Computed values

| formula | space group | case | theory | remark | result | experiment |
|---|---|---|---|---|---|---|
| In4AlP5 | Cm | neutral P vacancy (site 3 of 5), 30-atom cell | r2SCAN meta-GGA | - | calculated largest spacing between adjacent energy levels near the Fermi level 0.391 eV; calculated highest occupied to lowest unoccupied eigenvalue gap 0.000 eV | Al0.2In0.8P (P63mc): band gap = 1.8 eV (nanostructure, 300 K, broad cathodoluminescence peak assigned to the shell) |
| HfSi4C5 | I-4 | B substituting for C (next to 4 Si), 1 in 20 | PBE0 | - | calculated largest spacing between adjacent energy levels near the Fermi level 1.929 eV; calculated highest occupied to lowest unoccupied eigenvalue gap 0.000 eV; net magnetic moment of the simulation cell (spin only) 1 μB; largest atomic spin magnetic moment 0.188 μB | - |
| AlSc4N5 | R-3m, no. 166 | neutral O interstitial (O_i), calculated in a cell of 40 atoms | HSE03 | - | calculated largest spacing between adjacent energy levels near the Fermi level 0.946 eV; calculated highest occupied to lowest unoccupied eigenvalue gap 0.946 eV | - |
| GaAlN2 | P3m1 | Si substituting for Al (site 2 of 2), under +1.6% of biaxial strain in the (0001) plane, 1 in 8 | WC | - | calculated largest spacing between adjacent energy levels near the Fermi level 2.521 eV; calculated highest occupied to lowest unoccupied eigenvalue gap 0.000 eV | - |
| Sc3InN4 | Pm-3m | neutral In-on-Sc antisite, 32-atom cell | B3LYP+D3(BJ)-ATM | - | calculated largest spacing between adjacent energy levels near the Fermi level 1.885 eV; calculated highest occupied to lowest unoccupied eigenvalue gap 1.885 eV | - |
| SiGe | R-3m, no. 166 | neutral Si on the Ge site (Si_Ge), calculated in a cell of 52 atoms | HSE06 hybrid DFT | doubtful: the step to a band edge, which was taken from another method's bands, may not hold here | calculated largest spacing between adjacent energy levels near the Fermi level 1.114 eV; calculated highest occupied to lowest unoccupied eigenvalue gap 1.114 eV | Si0.5Ge0.5 (alloy, amorphous): optical gap = 1.43 eV (film, hydrogenated a-Si,Ge:H, about 50 at.% Ge, magnetron sputtered, Tauc plot) |
| Ba2ZrSnO6 | P4/mmm | neutral O vacancy (next to 2 Zr), 30-atom cell | B3LYP | - | calculated largest spacing between adjacent energy levels near the Fermi level 3.456 eV; calculated highest occupied to lowest unoccupied eigenvalue gap 1.014 eV | undoped BaZr0.5Sn0.5O3 (alloy, Pm-3m): band gap = 4.2 eV (UV-vis diffuse reflectance at room temperature) |
| In2GaP3 | P3m1 | Cd substituting for Ga (site 1 of 2), 1 in 6 | PBEsol+D3(BJ) | - | calculated largest spacing between adjacent energy levels near the Fermi level 0.466 eV; calculated highest occupied to lowest unoccupied eigenvalue gap 0.000 eV | - |
| BiSb3Te6 | - | free-standing 2D crystal | HSE06@PBE | - | calculated largest spacing between adjacent energy levels near the Fermi level 1.127 eV; calculated highest occupied to lowest unoccupied eigenvalue gap 1.127 eV | - |
| molybdenum(IV) selenide (MoSe2) | P63/mmc, no. 194 | W replacing Mo (W_Mo), -3% (0001) epitaxial strain, dopant fraction 1/8 | HSEsol | - | calculated largest spacing between adjacent energy levels near the Fermi level 1.355 eV; calculated highest occupied to lowest unoccupied eigenvalue gap 1.355 eV | undoped MoSe2 (P63/mmc): band gap = 1.1 eV (indirect) |
| In2AlAs2Sb | Imm2 | - | mBJ | - | calculated largest spacing between adjacent energy levels near the Fermi level 0.482 eV; calculated highest occupied to lowest unoccupied eigenvalue gap 0.482 eV | - |
| alpha-magnesium dichloride | R-3m, no. 166 | neutral Cl monovacancy (V_Cl), calculated in a cell of 36 atoms | PBE0@PBE | - | calculated largest spacing between adjacent energy levels near the Fermi level 3.865 eV; calculated highest occupied to lowest unoccupied eigenvalue gap 2.428 eV; net magnetic moment of the simulation cell (spin only) 1 μB; largest atomic spin magnetic moment 0.034 μB | undoped MgCl2 (R-3m): band gap = 9.2 eV |
| calcium carbodiimide (CaCN2) | R-3m, no. 166 | Ga replacing C (Ga_C), sublattice concentration 1/8 | r2SCAN meta-GGA | - | calculated largest spacing between adjacent energy levels near the Fermi level 3.391 eV; calculated highest occupied to lowest unoccupied eigenvalue gap 0.000 eV | - |
| BiSbTe3 | - | Sn replacing Sb (Sn_Sb) in a sheet, sublattice concentration 1/4 | HSE03 | - | calculated largest spacing between adjacent energy levels near the Fermi level 0.699 eV; calculated highest occupied to lowest unoccupied eigenvalue gap 0.000 eV | - |
| 2H-SiC | P63mc | - | HSE06+D4 | - | calculated largest spacing between adjacent energy levels near the Fermi level 3.186 eV; calculated highest occupied to lowest unoccupied eigenvalue gap 3.186 eV | band gap = 3.3 eV (2H, indirect) |
| ZnSb2O4 | P42/mbc | Sn substituting for Sb, 1 in 8 | RPBE | - | calculated largest spacing between adjacent energy levels near the Fermi level 1.559 eV; calculated highest occupied to lowest unoccupied eigenvalue gap 0.372 eV | - |
| Cd4Se3S | P-43m, no. 215 | neutral S on the Se site (S_Se), calculated in a cell of 32 atoms | HSE06@PBE | - | calculated largest spacing between adjacent energy levels near the Fermi level 1.509 eV; calculated highest occupied to lowest unoccupied eigenvalue gap 1.509 eV | - |
| lithium orthothioborate (Li3BS3) | Pnma, no. 62 | neutral Li monovacancy (V_Li) (site 2 of 2), calculated in a cell of 28 atoms | PBE0 | - | calculated largest spacing between adjacent energy levels near the Fermi level 3.308 eV; net magnetic moment of the simulation cell (spin only) 1 μB; largest atomic spin magnetic moment 0.237 μB | - |
| Cd3ZnS4 | P-42m, no. 111 | neutral Zn self-interstitial (Zn_i), biaxial ε∥ = -0.5% on (001), 32 atoms/cell | r2SCAN meta-GGA | - | calculated largest spacing between adjacent energy levels near the Fermi level 1.176 eV; calculated highest occupied to lowest unoccupied eigenvalue gap 1.176 eV | - |
| Ag2Ta8O21 | C2/m, no. 12 | - | HSE06@PBE | - | calculated largest spacing between adjacent energy levels near the Fermi level 4.242 eV; calculated highest occupied to lowest unoccupied eigenvalue gap 4.242 eV | - |
| GeSiO4 | Cmmm, no. 65 | N replacing O (N_O) (next to 2 Ge and 1 Si), 6.25% N doping, -1% biaxial strain in the (001) plane ({001} in the parent tetragonal cell) | PBE0@PBE | doubtful | calculated largest spacing between adjacent energy levels near the Fermi level 3.245 eV | - |
| ScGa2AlN4 | P3m1 | neutral Al vacancy, 32-atom cell | HSE06 hybrid DFT | doubtful | calculated largest spacing between adjacent energy levels near the Fermi level 1.224 eV; calculated highest occupied to lowest unoccupied eigenvalue gap 0.576 eV; net magnetic moment of the simulation cell (spin only) 3 μB | - |
| yttrium monoaluminate (YAlO3) | Imma, no. 74 | neutral Al on the Y site (Al_Y), calculated in a cell of 40 atoms | DFT (PBE) | - | calculated largest spacing between adjacent energy levels near the Fermi level 4.383 eV; calculated highest occupied to lowest unoccupied eigenvalue gap 4.383 eV | - |
| CdSn2O3 | C2/m, no. 12 | F replacing O (F_O) (next to 1 Cd and 3 Sn), sublattice concentration 1/18 | PBEsol+D3(BJ) | - | calculated largest spacing between adjacent energy levels near the Fermi level 1.016 eV; calculated highest occupied to lowest unoccupied eigenvalue gap 0.000 eV | - |
| monoclinic zirconium oxide | P21/c, no. 14 | neutral Zr monovacancy (V_Zr), calculated in a cell of 24 atoms | DFT (PBE) | - | calculated largest spacing between adjacent energy levels near the Fermi level 4.056 eV; calculated highest occupied to lowest unoccupied eigenvalue gap 0.000 eV | undoped ZrO2 (P21/c): band gap = 5.5 eV |
| MgCd2Zn2S5 | Cm | neutral Zn-on-Cd antisite (site 2 of 2), 30-atom cell | HSE06@PBE | - | calculated largest spacing between adjacent energy levels near the Fermi level 2.682 eV; calculated highest occupied to lowest unoccupied eigenvalue gap 2.682 eV | - |
| CdZn2S2Se | Imm2, no. 44 | neutral Zn on the Cd site (Zn_Cd), calculated in a cell of 30 atoms | HSE06@PBE | - | calculated largest spacing between adjacent energy levels near the Fermi level 2.288 eV; calculated highest occupied to lowest unoccupied eigenvalue gap 2.288 eV | - |
| monoclinic lanthanum orthotantalate | - | - | DFT (PBE) | - | calculated largest spacing between adjacent energy levels near the Fermi level 3.482 eV; calculated highest occupied to lowest unoccupied eigenvalue gap 3.482 eV | - |
| Rb4Pd3Ni3S8 | C2 | neutral Ni-on-Pd antisite (site 3 of 3), 36-atom cell | DFT (PBE) | - | calculated largest spacing between adjacent energy levels near the Fermi level 0.957 eV; calculated highest occupied to lowest unoccupied eigenvalue gap 0.957 eV | - |
| Zn4SnSiO8 | I-4 | - | HSE06 hybrid DFT | - | calculated largest spacing between adjacent energy levels near the Fermi level 3.635 eV; calculated highest occupied to lowest unoccupied eigenvalue gap 3.635 eV | - |
| chromic oxide (Cr2O3) | R-3c, no. 167 | neutral Cu interstitial (Cu_i), calculated in a cell of 40 atoms | r2SCAN+rVV10 | - | calculated largest spacing between adjacent energy levels near the Fermi level 1.583 eV; calculated highest occupied to lowest unoccupied eigenvalue gap 0.000 eV | undoped Cr2O3 (R-3c): band gap = 3.3 eV (mostly optical) |
| GeTi3O8 | C2/m, no. 12 | neutral O monovacancy (V_O) (site 1 of 3), calculated in a cell of 48 atoms | DFT (PBEsol) | - | calculated largest spacing between adjacent energy levels near the Fermi level 1.084 eV; calculated highest occupied to lowest unoccupied eigenvalue gap 1.084 eV | - |